Within PBEsol, the (11-20) facet of GaAlNP (P3m1, no. 156) (6.9 Å film) is found to have a conduction band minimum below the vacuum level of 3.76 eV.
A slab cut parallel to the (110) plane of V (vanadium metal) (about 11 Å thick) was studied in PBE, where its DOS near EF (about ±0.2 eV) equals 1.714 states/eV per atom.
TiS3 (titanium trisulphide) (P21/m, no. 11) was studied in GFN1-xTB (tight binding) (remark: doubtful), where its G_Hill equals 26.15 GPa, its Hill-averaged Young's modulus equals 68.42 GPa and its Poisson's ratio (Voigt–Reuss–Hill average) equals 0.308.
Within PBEsol, the (0 1 0) facet of TiMoCo2Si2 (Pmc21, no. 26) (20.6 Å film) is found to have a work function φ of 4.07 eV.
Within PBEsol, the (1 1 0) facet of chalcopyrite CGSe (17.7 Å film) is found to have a VBM depth below vacuum of 5.03 eV.
LuInO3 (R-3, no. 148) was studied in r²SCAN, where its V/N equals 13.3 Å^3/atom.
When bulk Sb2SeTe2 (alloy, R-3m) is measured, the band gap is 0.42 eV (98 K, FTIR). An atomically thin sheet of Sb2SeTe2 (R3m, no. 160) (2 layers) was studied in LDA, where its calculated minimum direct band gap equals 0.409 eV.
Within optB88-vdW, the (11-20) facet of 2H-copper aluminum dioxide (P63/mmc, no. 194) (5.8 Å film) is found to have a VBM depth below vacuum of 5.23 eV.
Within PBE, the (0 0 1) facet of BaLa2ZrO6 (P21/c, no. 14) (9.0 Å film) (remark: doubtful: it includes the strain energy of another functional's geometry) is found to have a surface energy σ of 0.75 J/m2.
Within PBE, the (1 0 0) facet of monoclinic aluminum orthoniobate (C2/m, no. 12) (11.7 Å film) is found to have an average nearest-neighbor distance of 1.871 Å, a slab thickness between the outermost nuclei of 10.24 Å and a shortest interatomic distance of 1.786 Å.
Within r²SCAN, Pd3PtAs8 (R-3, no. 148) is found to have a calculated Eg of 0.00 eV.
Within PBE+D3(BJ), the (1 1 0) facet of cubic KSF (11.5 Å film) is found to have a conduction band minimum below the vacuum level of 1.41 eV.
The (010) surface of Al4P3As (Cm) (5.9 Å film) was studied in PET-OMat-S (machine-learned potential), where its surface energy σ equals 0.87 J/m2.
In the lab, Zr (hcp, P63/mmc) shows a work function of 4.1 eV (298.15 K). The (0001) facet of α-zirconium (7.7 Å film) was studied in PBEsol, where its work function φ equals 4.34 eV.
The (1 0 0) facet of t-hafnium(IV) oxide (9.0 Å film) was studied in r²SCAN, where its VBM depth below vacuum equals 5.27 eV.
HfWC (P3m1) was studied in PW91 (remark: doubtful: it includes the strain energy of another functional's geometry), where its formation energy equals -0.46 eV/atom.
An atomically thin sheet of Bi6Se2STe6 was studied in PBEsol, where its average nearest-neighbor distance equals 3.023 Å, its thickness d from the bottommost to the topmost atom equals 7.139 Å, its unit-cell parameter a equals 7.360 Å, its average nearest-neighbor distance around Se (CN = 6) equals 3.058 Å and its average nearest-neighbor distance around S (CN = 6) equals 3.014 Å.
In experiments on CaMnSi (P4/nmm), the ordered moment is 3.3 μB (for Mn, roughly, by neutron diffraction). Within RPBE, CaMnSi (P4/nmm, no. 129) is found to have a DOS near EF (about ±0.2 eV) of 0.692 states/eV per atom, a spin polarisation in the vicinity of the Fermi level of -26.14 % and a maximum atom-resolved spin moment of 2.166 μB.
In the lab, the (110) surface of InP (F-43m) shows an ionisation energy of 5.85 eV ((110) face, photoemission). The (110) surface of zinc-blende InP (F-43m) (6.3 Å film) was studied in HSE06@PBE, where its VBM depth below vacuum equals 5.62 eV.
The (0 1 0) facet of wolframite-type scandium orthotantalate (11.4 Å film) was studied in PBE, where its conduction band minimum below the vacuum level equals 2.97 eV.
Within PET-OMat-S (machine-learned potential), a C_i× center in Ta2NbC3 (I4/mmm, no. 139) (30-atom cell, from the pure elements) is found to have an E_form of 5.29 eV.
Within PET-MAD-S 1.6 (machine-learned potential), the (001) surface of ε-Ti2N (P42/mnm) (4.6 Å film) is found to have a surface energy σ of 3.00 J/m2.
Within PBEsol, a neutral Si vacancy in MgZnSiO4 (Imma) (28-atom cell) is found to have an average outward movement of the atoms coordinating the defect site of 0.340 Å and a maximum host-atom displacement of 0.356 Å.
InGa2Al2As5 (Cm, no. 8) was studied in PBE, where its shortest interatomic distance equals 2.477 Å.